First-principles data

* monoclinic hafnium zirconium tin sulfide HfZrSn2S8 in Pm, no. 6: r2SCAN+D3(BJ) calculated E_gap 1.30 eV
* trigonal Te, (0001) facet, d_slab = 9.9 Å: HSE06 calculated E_gap 0.00 eV [experiment: bulk Te (P3221): band gap = 0.32 eV]